DFT results

- tetragonal FeTe in P4/nmm: r²SCAN+D4 formation energy per atom -0.1 eV per atom
- delafossite CuInO2 in R-3m: DFT (PBEsol) (remark: the highest polar mode's) TO phonon frequency at Γ 617 cm^-1
- rock-salt rubidium iodide: BLYP high-frequency dielectric constant 2.59 [measured: electronic permittivity = 2.59]
- niobium triselenide in P21/m, monoclinic: SCAN formation energy per atom -0.8 eV per atom
- monoclinic zirconia in P21/c, monoclinic: PBE+D3 aggregate shear modulus 86.9 GPa, Young's modulus (isotropic average) 223 GPa, polycrystalline Poisson's ratio ν 0.284, C11 296 GPa, C12 164 GPa, C13 77.8 GPa [measured: shear modulus = 97 GPa (monoclinic, polycrystal, extrapolated to zero porosity), Young's modulus = 240 GPa (monoclinic, ceramic), Poisson's ratio = 0.3 (monoclinic, ceramic)]
- RuO2 in P42/mnm: revPBE+D3 (remark: the same as without the splitting, since it is a metal in revPBE+D3) highest phonon frequency as q → 0 including the nonanalytic term 700 cm^-1
- chromium(II) fluoride in P21/c, monoclinic: DFT (PBE) unit-cell parameter a 3.736 Å, unit-cell parameter b 4.702 Å, unit-cell edge length c 5.515 Å, β 120.14 degrees [measured: a = 3.513, b = 4.713, c = 5.565 Å (293 K, powder XRD, on the paper's own axes)]
- sellaite (magnesium fluoride): B3LYP bulk modulus B_0 99 GPa [measured: bulk modulus = 100.99 GPa (rutile, single crystal, 298 K, adiabatic, Hill average from single-crystal constants, ultrasonic pulse)]
- Sr5Nb4O15 in P-3c1, trigonal: r²SCAN+D3 high-frequency dielectric constant 4.50
- lanthanum phosphate in P21/c, monoclinic: vdW-DF2 bulk modulus B_0 103 GPa [measured: bulk modulus = 125 GPa (single crystal, high-pressure single-crystal X-ray diffraction)]
- praseodymium aluminate in R-3c, rhombohedral: MS2 unit-cell parameter a 5.334 Å, unit-cell edge length c 12.937 Å [measured: a = 5.334, c = 12.97 Å (rhombohedral, hexagonal cell)]
- Ti2CS in P63/mmc, hexagonal: PET-MAD, Reuss's bound at 300 K, on a structure that the potential relaxed and DFT didn't bulk modulus B_0 147 GPa [measured: bulk modulus = 191 GPa (powder, synchrotron X-ray diffraction in a diamond anvil cell to 47 GPa)]
- CsInCl3 in I4/m: SCAN formation energy per atom -1.7 eV per atom
- cerium tetraboride in P4/mbm, tetragonal: BEEF-vdW unit-cell parameter a 7.192 Å, unit-cell edge length c 4.093 Å [measured: a = 7.208, c = 4.092 Å (UB4 type)]
- SrIn2O4 in Pnma: hybrid DFT (HSE06) calculated smallest direct gap 3.57 eV [measured: band gap = 3.6 eV (tunnel structure)]
- Ag8SiS6 in Pna21: B3LYP (remark: it relaxed far from the starting structure) V/N 22 Å³/atom [measured: volume = 19.59 Å³/atom (diffraction)]
- rubidium hexaiodotellurate in Fm-3m, cubic, after r2SCAN+rVV10 structural relaxation: PBEsol with ACBN0's U's calculated VBM–CBM gap 1.7 eV [measured: Rb2TeI6 (P4/mnc): optical gap = 1.43 eV (optical)]
- NaInSe2 in R-3m, on the r2SCAN structure: LC-ωPBE calculated smallest direct gap 6.53 eV
- layered perovskite distrontium ruthenate in I4/mmm, tetragonal: DFT (r2SCAN) unit-cell parameter a 3.895 Å, unit-cell edge length c 12.665 Å [measured: a = 3.87, c = 12.74 Å (K2NiF4 type)]
- tetragonal Na3SbS4 in P-421c: HSEsol V/N 23 Å³/atom [measured: volume = 23.39 Å³/atom (diffraction)]
- K2AgIn3Se6 in C2/c, monoclinic: r²SCAN+D3 formation energy per atom -0.9 eV per atom
- coloradoite (mercury telluride): vdW-DF2 TO phonon frequency at Γ 81.5 cm^-1 [measured: zone-centre TO phonon = 14.6 meV (zincblende, 4 K)]
- PdSn2 in I41/acd, tetragonal: DFT (PBE) unit-cell edge length c 24.833 Å [measured: a = 6.492, c = 24.363 Å (tetragonal, powder XRD)]
- bismuthinite (Bi2S3) in Pnma: optB86b-vdW formation energy per atom -0.4 eV per atom [measured: formation enthalpy = -143.1 kJ/mol (bismuthinite)]
- magnetoplumbite-type strontium hexaferrite: PBE+D3 (remark: D3 may have made this false; without LO-TO splitting) ω_max(Γ) 614 cm^-1 [measured: SrFe12O19 (hexagonal M-type hexaferrite, P63/mmc): highest zone-centre phonon = 734 cm⁻¹ (film, 300 K, Raman)]
- chalcopyrite zinc silicon arsenide: DFT (LDA) (remark: of the electrons alone, at long wavelengths) index of refraction 3.60, birefringence 0.0432 [measured: refractive index = 3.19 (chalcopyrite, at 10600 nm)]
- Pd3Si in Pnma: PBE0 formation energy per atom -0.8 eV per atom [measured: formation enthalpy = -0.65373 eV/atom]
- ilmenite sodium bismuthate: DFT (r2SCAN) V/N 14 Å³/atom [measured: volume = 14.30 Å³/atom (diffraction)]
- YCo3B2 in P6/mmm: revPBE+D3 speed of sound for longitudinal waves 7.35 km s⁻¹, transverse sound velocity 4.29 km s⁻¹, T_D 645 K [measured: Debye temperature = 573 K (calorimetric, specific heat)]
- Th3Si2 in P4/mbm, tetragonal: rev-vdW-DF2 total magnetic moment per atom 0.0 Bohr magnetons per atom
- c-indium oxide, based on the r2SCAN crystal structure: DFT (PBEsol) (remark: on the structure from r²SCAN) high-frequency dielectric constant 4.91 [measured: electronic permittivity = 4.6 (bixbyite)]
- delafossite silver indium oxide in R-3m, rhombohedral: BLYP V/N 16 Å³/atom [measured: volume = 14.63 Å³/atom (diffraction)]